Computed values

crystal & symmetry & case & functional & remark & calculated VBM–CBM gap [eV] & experiment \\
\hline
Cu4S3 & I41/amd & - & DFT-LDA & - & 0.00 & - \\
AlGaSSe2 & Pmm2 & - & vdW-DF-cx & - & 2.23 & - \\
orthorhombic Ag2 Al1 & Cmmm, No. 65 & -0.5% strain applied along the [010] axis & r²SCAN & - & 0.00 & - \\
tetragonal Co1 Ge3 Ni4 Y2 & P-4m2, No. 115 & - & optB88-vdW & - & 0.00 & - \\
tetragonal N1 O1 Ti4 & I41md, No. 109 & - & HSE & - & 0.00 & - \\
hexagonal Hf2 N5 V3 & P-6m2, No. 187 & in the Nb2V3N5 lattice & HSE & - & 0.00 & - \\
tetragonal Cu3 Ni1 Pt4 & P4/mmm, No. 123 & -1.5% strain applied along the [100] axis & PBEsol+DMFT & - & 0.00 & - \\
cubic O2 Sr1 & Pa-3, No. 205 & - & HSE & - & 5.22 & - \\
monoclinic Ba1 Cs2 Sn2 Te4 & C2/m, No. 12 & - & HLE17 & - & 1.18 & - \\
Hf2NbSe6 & C2/m & on the lattice of Hf2VSe6 & HSE06+D3(BJ) & - & 0.00 & - \\
trigonal Cd1 N2 Zr1 & P3m1, No. 156 & in the ZnZrN2 lattice & DD-RSH-CAM & - & 3.30 & - \\
HfMnCoRh & F-43m & +1% uniaxial strain along [001], other dimensions held & rMS-RPBEl & - & 0.00 & - \\
IrNi & I41/amd & - & DFT-LDA & - & 0.00 & - \\
ZrTeSe4 & C2/m & +3% biaxial strain in the (100) plane & evGW0@r2SCAN & - & 0.97 & - \\
cubic Fe1 Nb1 O6 Pb2 & Fm-3m, No. 225 & - & MS0 & not the ground state & 0.00 & PbFe0.5Nb0.5O3 (perovskite, Cm): band gap 2.55 eV (powder, UV-Vis spectroscopy) \\
trigonal B2 Ca1 F8 & P-3m1, No. 164 & - & r2SCAN+rVV10 & - & 8.74 & - \\